Calculated properties

ωB97X-D3(BJ) predicts that gaseous TaF4(NCO) (name: tetrafluoro(isocyanato)tantalum) has a Hirshfeld charge on Ta of 1.01 e, a min. signed Hirshfeld charge on one F atom of -0.23 e, a highest q_Hirshfeld among the F atoms of -0.20 e and a Hirshfeld charge on the isocyanato ligand of -0.15 e. transition-state theory on HSE06-D3(BJ)//r²SCAN+rVV10 with a CCSD(T) cluster correction gives the reaction SbH3(g) → SbH2* + H* (dissociative adsorption) at the two atoms of one dimer (bare Ge and bare Ge) on otherwise H-covered Si(001) with a (2×1) reconstruction (2.36 nm² cell) (remark: r2SCAN+rVV10 missed its lab check on barriers) a log10 r (r in s⁻¹ per free site), from the gas phase at 1 Torr and 400 °C of 3.0, a log10 r (r in s⁻¹ per free site), from the gas phase at 1 Torr and 600 °C of 2.8, a log10 r (r in s⁻¹ per free site), from the gas phase at 1 Torr and 800 °C of 2.7, a log10 r (r in s⁻¹ per free site), from the gas phase at 1 Torr and 1000 °C of 2.7, a log10(k/s⁻¹) from the adsorbed state at 400 °C of 7.6 and a log10(k/s⁻¹) from the adsorbed state at 600 °C of 8.6. RPBE//rev-vdW-DF2 gives bond cleavage in SiCl3CH3* yielding CH3* and SiCl3* on a hexagonal MoSi2(10-11) surface terminated by Si atoms (remark: the reactant is unbound in this method, so this means little) an activation barrier relative to the adsorbed reactant of 2.30 eV. r2SCAN predicts that an O atom (bonded to 2 In and 2 Zn; to 3 In and 1 Zn without the defect; 3.44 Å from the defect) at interstitial H (charge +1; as a hydroxyl; nearest metals Zn at 2.6 Å, Zn at 2.6 Å, Zn at 2.7 Å, In at 2.9 Å and Ga at 3.1 Å) in amorphous InGaZnO4 (cooled at 270 K/ps) (remark: such values missed their lab check; a learned potential made the glass) has a C_Q (e²qQ/h) of ¹⁷O of -1.82 MHz and a η (EFG) of 0.70. transition-state theory on HSE06-D3(BJ)//r²SCAN+rVV10 gives the reaction ZrCp(NMe2)3 → Zr(C5H5)(NMe2)2* + NMe2* (ZrCp(NMe2)3 = (cyclopentadienyl)tris(dimethylamido)zirconium) on amorphous HfO2 with 6.7 OH/nm² (1.19 nm² cell, gas at 10 Pa) (remark: r2SCAN+rVV10 missed its lab check on sticking probabilities; a lower path may exist; includes a rearrangement of the surface; one patch of a glass that a learned potential made; the saddle may be that of another motion; with estimated vibrations) a common logarithm of the forward reaction rate coefficient (per second, from the adsorbed state) at 250 °C of -0.3. ωB97M-V without VV10//ωB97X-D3(BJ) gives gaseous OsF6 (name: osmium hexafluoride) a molecular dipole moment of 0.00 D. DD-PBE0 on r²SCAN+rVV10 geometries predicts that a (100) superlattice of rutile TiO2 and GeO2 (3 and 1 cation planes in turn, stress-free, space group P2/m) (remark: not checked against measurements) has a calculated band-gap energy of 2.97 eV. scalar-relativistic ωB97M-V predicts that the Mg–Bi pair (neutral atoms, isolated) (lowest electronic state found, head-on collision, by centre-of-mass energy) (remark: not checked against measurements; lacks spin-orbit coupling, which matters here) has a r_min at 1 eV of 2.205 Å, a r_min at 3 eV of 1.987 Å, a r_min at 10 eV of 1.683 Å, a r_min at 30 eV of 1.375 Å and a r_min at 100 eV of 1.065 Å. r²SCAN+rVV10 predicts that an Pd atom at an interstitial site inside a suspended 2H-MoS2 monolayer (remark: a further charge may be stable) has a q at E_F = E_VBM + E_g/2 of 0.00 e. DD-PBE0 on r²SCAN+rVV10 geometries gives TiO2 anatase ((001) film clamped to the lattice of SrVO3, space group I41/amd) (remark: not checked against measurements) a calculated band-gap energy of 3.37 eV. ωB97M-V//ωB97X-D3(BJ) gives the gas-phase electron–NbI2 collision process yielding the NbI⁺ fragment ion, a neutral I atom and 2 free electrons (remark: not checked against measurements; includes a large, rough spin-orbit shift) a thermochemical threshold at 0 K of 10.44 eV. r2SCAN gives a free-standing 0.51 nm thick (111) film of cubic cobalt monosilicide (CoSi) (P213) (8 atomic layers, unlike faces with the top one Co-terminated and cut 0.71 Å above the next Si layer, 300 K, current along [1-21]) (remark: not checked against measurements; a lower magnetic state may have been missed; magnetic here, unlike the bulk, perhaps spuriously; functionals differ widely on its moments) a ballistic conductance per unit width at E − E_F = -0.2 eV of 0.938 G₀/nm, a ballistic conductance per unit width at E − E_F = -0.1 eV of 1.42 G₀/nm, a ballistic conductance per unit width at E − E_F = +0.1 eV of 1.30 G₀/nm and a ballistic conductance per unit width at E − E_F = +0.2 eV of 1.53 G₀/nm. r²SCAN+rVV10 predicts that the reaction Si-O + H2 → Si-H + H-O of one molecule with one Si-O bond in Si2N2O in non-crystalline form (at one 1.65 Å bond picked as typical, with the attacked Si bonded to 1 O and 3 N, and the leaving O to 2 Si at an angle of 115° to the bond) (remark: this method missed its lab check on reaction energies; a learned potential made the glass; other bonds change too) has a Δ_rG at 25 °C and gas partial pressures of 1 bar each of 2.76 eV, a Δ_rG at 400 °C and gas partial pressures of 1 bar each of 3.26 eV and a Δ_rG at 900 °C and gas partial pressures of 1 bar each of 3.93 eV. r2SCAN gives a Zn atom (bonded to 5 O; 3.17 Å from the defect) at an O vacancy holding one H (charge +1; as H on metal; the missing O was bonded to 2 In and 2 Zn; nearest metals In at 2.1 Å, Zn at 2.2 Å, In at 2.5 Å, Zn at 2.7 Å and Zn at 2.7 Å) in amorphous In-Zn mixed oxide with a molar In-to-Zn ratio of 1:3 (remark: not checked against measurements; a learned potential made the glass; without the cell's charged background, about 0.2 eV higher per unit of positive charge; with the core hole its sign may differ) a Zn 1s BE shift (initial state only) vs. mean Zn BE of the defect-free film of -0.26 eV and an initial-state Zn 1s core-level binding energy shift relative to the same atom in the defect-free structure of -0.04 eV. ωB97M-V//r²SCAN+rVV10 gives a full inhibitor layer of 2,2,6,6-tetramethyl-3,5-heptanedione (enol) (bound by Hthd + OH* → C11H19O2* + H2O) on amorphous Al2O3 with 7.2 OH per nm² (1.11 nm² cell, 1.8 molecules per nm²) (remark: r2SCAN+rVV10 missed its lab check on layers' densities and losses; one patch of a glass that a learned potential made; the slab has a lower form) a mean ΔE_r per molecule of -1.02 eV and a reaction energy for returning the most weakly bound molecule to the layer of -0.99 eV. optB88-vdW//rev-vdW-DF2 gives SiH2Cl2 adsorbed on Si-terminated ZrSi2(021) (axes c < a < b) (remark: the same calculation in rev-vdW-DF2 missed its lab check on binding energies) an adsorption free energy in the harmonic approximation at 200 °C and 10 Pa of 0.70 eV, an adsorption free energy in the harmonic approximation at 300 °C and 10 Pa of 0.94 eV and an adsorption free energy in the harmonic approximation at 400 °C and 10 Pa of 1.18 eV. rev-vdW-DF2 predicts that an ordered monolayer of the thiol C8H18S (R-SH → RS* + ½ H2, R = octyl) on clean TiN(100) surface (4.48 molecules per nm², 2 per cell) (remark: not checked against measurements) has a monolayer formation energy per molecule from the uncoated substrate and the vapor (negative values favorable) of -1.78 eV, a SAM formation energy per area vs the unfunctionalized surface and gas-phase precursor (favorable when negative) of -8.0 eV/nm² and a substrate work function before coating of 3.19 eV. scalar-relativistic r²SCAN predicts that an isolated pair of neutral Co and Ru atoms (lowest electronic state found, the interaction energy over the bare nuclei's repulsion) (remark: not checked against measurements; r2SCAN's free Co atom has a configuration that isn't the lowest in CCSD(T)) has a screening function χ at an internuclear separation of 1.5 Å of 0.000466, a screening function χ at an internuclear separation of 1.6 Å of 0.000179, a screening function χ at an internuclear separation of 1.8 Å of -0.000169 and a screening function χ at an internuclear separation of 2 Å of -0.000312. r2SCAN predicts that an In atom (bonded to 5 O; to 6 O without the defect; 3.42 Å from the defect) at an O vacancy holding two H (charge 0; as two H on metals; the missing O was bonded to 1 In, 1 Ga and 2 Zn; nearest metals Zn at 1.9 Å, Ga at 1.9 Å, Zn at 2.2 Å, In at 2.8 Å and Ga at 3.4 Å) in amorphous In-Ga-Zn oxide (In:Ga:Zn = 3:1:2) (remark: not checked against measurements; a learned potential made the glass; with the core hole its sign may differ) has an In 1s BE shift (initial state only) vs. mean In BE of the defect-free film of 0.40 eV and an initial-state In 1s core-level binding energy shift relative to the same atom in the defect-free structure of -0.10 eV. ωB97X-D3(BJ) predicts that gaseous NBr⁺ (doublet, cation of: nitrogen monobromide) has a zero-point vibrational energy of 0.062 eV and a harmonic vibrational wavenumber of 993 1/cm. r²SCAN-D4//ωB97X-D3(BJ) gives the dissociation of gaseous SnCl3(NC4H8) into SnCl3 and NC4H8 (ligand: pyrrolidino) (remark: not checked against measurements) a bond strength (BDE, 0 K) of 2.15 eV. PBE0-D3(BJ) on r²SCAN+rVV10 geometries gives the reaction Si-OH + H2 → Si-H + H2O of one molecule with one Si-OH bond in Si36O75H6 model of amorphous SiO2 with a 1:6 OH-to-Si ratio (at one 1.6 Å bond picked for a low product, with the attacked Si bonded to 4 O, and the leaving O to 1 H and 1 Si at an angle of 118° to the bond) (remark: barely checked against measurements; the glass is a bond-switching model; probably about 0.2 eV too low, to judge by coupled cluster on molecules; the highest of 2 saddles) a saddle-point energy (isolated molecule + pristine glass taken as zero) of 2.34 eV and an energy barrier relative to the most stable pre-reaction complex at the bond of 2.50 eV. harmonic transition-state theory on rev-vdW-DF2 predicts that dissociation of adsorbed CH3CH(O)CH2NC into adsorbed CH2CH(O)CH2NC and an adsorbed H atom on Ni-terminated δ-Ni2Si(100) (axes b < a < c) (remark: this method missed its lab check on barriers) has a log10 k_fwd (s⁻¹) at 200 °C of 3.7, a log10 k_fwd (s⁻¹) at 300 °C of 5.4, a log10 k_fwd (s⁻¹) at 400 °C of 6.5 and a base-10 logarithm of the per-site reverse rate constant in s⁻¹ at 300 °C and unit coverages of 9.5. PBE0-D3(BJ)//ωB97X-D3(BJ) gives the dissociation of gaseous Ir(OH)2 into Ir(OH) and OH (remark: not checked against measurements; a ground state's spin is unsure) a bond strength (BDE, 0 K) of 3.94 eV. r²SCAN+rVV10 predicts that SiCl2 adsorbed on hydroxylated α-quartz SiO2(0001) with 9.7 geminal OH groups per nm² (coverage 0.70 per nm², intact) (remark: this method missed its lab check) has an adsorption energy E_ads (negative = exothermic) of -0.83 eV. RPBE predicts that Y2Rh3Ge (R-3m) has an a-axis lattice constant of 5.6405 Å and a unit cell dimension c of 12.0252 Å. As measured, it has a = 5.552, c = 11.82 Å (X-ray diffraction). scalar-relativistic Hartree-Fock gives the Mo–Te pair (neutral atoms, isolated) (lowest electronic state found, spin-unrestricted) (remark: unlike r2SCAN's) a net number of unpaired electrons at 1.2 Å of 2, a net number of unpaired electrons at 1.3 Å of 4, a net number of unpaired electrons at 1.4 Å of 6, a net number of unpaired electrons at 1.5 Å of 6 and a net number of unpaired electrons at 1.6 Å of 6. PBE0-D3(BJ) gives the gas-phase reaction NbF4(SH) → NbF4 + SH an initial-state Nb-S bond length for the ligand that is lost of 2.364 Å, a total Mayer-Wiberg bond order to the leaving ligand of 1.11, a reciprocal of the compliance constant of the bond that breaks of 225 N/m, a QTAIM charge of the leaving ligand in the reactant of -0.36 e and a D_e to unrelaxed fragments of 327 kJ mol⁻¹. HSE06 + Boltzmann transport with a constant mean free path gives La3Pt2 (R-3) (r2SCAN structure) (remark: the same calculation in r2SCAN missed its lab check; the mean Hall coefficient's sign depends on the scattering that is assumed) an ordinary Hall coefficient R_0 at 295 K in a weak field parallel to a (negative for electron-like carriers) of -4.96 ×10⁻¹⁰ m³/C, a low-field ordinary Hall coefficient R_H at 295 K for B ∥ c of 0.082 ×10⁻¹⁰ m³/C and an orientation-averaged normal Hall coefficient at 295 K (low field, negative for n-type conduction) of -3.28 ×10⁻¹⁰ m³/C. HSE06 ΔSCF gives an O atom (bonded to 2 Si at 1.61 to 1.62 Å with an angle of 130°; 6.2 Å into the amorphous SiO2 from the interface at the N face (000-1) of Al0.25Ga0.75N) in a stack of Al0.25Ga0.75N/SiO2 heterostructure formed on the polar surfaces of Al0.25Ga0.75N (remark: atoms' shifts narrowly missed their lab check; one small model of the interface) an E_B − ⟨E_B⟩ for O 1s (average taken inside the amorphous SiO2) of -0.02 eV. r²SCAN+rVV10 gives methoxo(methyl)bis(methylcyclopentadienyl)hafnium adsorbed on clean Mo(110) surface (1.12 nm² cell) (remark: crowded by its periodic images; the adsorbed molecule has a nearly broken bond) a difference in cell dipole moment, after minus before adsorption (positive if its positive end points outward) of 0.87 e Å, a change in work function upon adsorption of -1.45 eV, a zero-point energy (ZPE) contribution to the adsorption energy of -0.17 eV and a ΔS_ads^harm at 250 °C, 1 bar of -253 J/(mol K). rev-vdW-DF2 gives Ni(CH3N(CH3)CH2C(CH3)O)(dmap) adsorbed on Al/Ni-terminated NiAl(110) (dmap: 1-dimethylamino-2-propoxide) a sum of net atomic Bader charges over the adsorbate of -1.39 e, an adsorption-induced work function shift Δφ for a surface area of 1.64 nm² per adsorbate of -1.52 eV and a wavenumber of the stiffest harmonic adsorbate mode of 3047 1/cm.